Simulation summary

With r2SCAN, we obtain for diamond cubic Si a V/N of 20.1 Å³ per atom. As measured, Si (Fd-3m) has a volume of 20.02 Å³/atom (diffraction).
With PBE+D3, we obtain for Zn2PCl (P3m1) (ε_biax = +2% in the (0001) plane) a strain energy per atom of 6.883 meV per atom and an average in-plane stress (tensile positive) of 2.520 GPa.
Calculations on MnSe (R-3m) (under an applied pressure of 2 GPa) with PET-OMat-S (machine-learned potential) yield a V/N of 19.0 Å³ per atom. In the lab, MnSe (P63mc) at ambient pressure shows a volume of 24.70 Å³/atom (diffraction).
With PBEsol, we obtain for V2O5 (Pmm2) a V/N of 10.4 Å³ per atom. As measured, V2O5 (Pmmn) has a volume of 12.80 Å³/atom (292 K, diffraction).
Calculations on MgZnO2 (P3m1) (+3% biaxial strain in the (0001) plane, other dimensions held) with PET-MAD-S 1.6 (machine-learned potential) yield a strain energy per atom of 20.65 meV per atom and an average in-plane stress (tensile positive) of 8.713 GPa.
With PBE, we obtain for SnPbGe2Si16 (Pm) a unit cell dimension a of 6.831 Å, a b lattice parameter of 4.003 Å, a lattice parameter c of 16.41 Å, a D_calc of 3.438 g cm⁻³, an average distance from each atom to its closest neighbor of 2.392 Å and a β (conventional cell) of 97.70 °.
With PBEsol, we obtain for In2AsN (P-4m2) (ε_biax = -2% in the (001) plane) a V/N of 20.9 Å³ per atom.
With r2SCAN, we obtain for Fe5Co2MnPtNi (Pm) a net spin moment of 2.23 Bohr magnetons per atom.
Calculations on a freestanding sheet of InGa5Te5Se with r2SCAN yield a calculated minimum direct band gap of 1.653 eV.
With PBEsol, we obtain for Al3Ga3N4As2 (Amm2) (at 20 GPa) a V/N of 12.6 Å³ per atom.
Calculations on PbSb2O6-type SrSb2O6 (ε_biax = -3.6% in the (0001) plane) with PET-OMat-S (machine-learned potential) yield a V/N of 14.5 Å³ per atom. Measurements on unstrained SrSb2O6 (P-31m) find a volume of 14.35 Å³/atom (294 K, diffraction).
Calculations on ScGaN2 (P-4m2) with PBEsol yield a hole effective mass (harmonic mean over directions) of 1.253 m_0.
Calculations on Si8CGe7 (Amm2) (uniaxially strained by +2% along [100]) with GFN1-xTB (tight binding) yield a V/N of 21.4 Å³ per atom.
With GFN1-xTB (tight binding), we obtain for ordered W0.25Mo0.75SSe (P3m1) (remark: doubtful: it relaxed to a cell whose proportions differ from the given one's by over 8%) a calculated band gap of 0.77 eV.
Calculations on TaW2MoP4 (Amm2) with PW91 yield a density of states N(E) averaged over approximately EF ± 0.2 eV of 0.389 states/eV per atom.
Calculations on B2 MnPd (Pm-3m) (+1% biaxial strain in the (001) plane) with PBEsol yield a calculated band gap of 0.00 eV. In the lab, unstrained MnPd (P4/mmm) shows a band gap of 0 eV (metallic, no gap).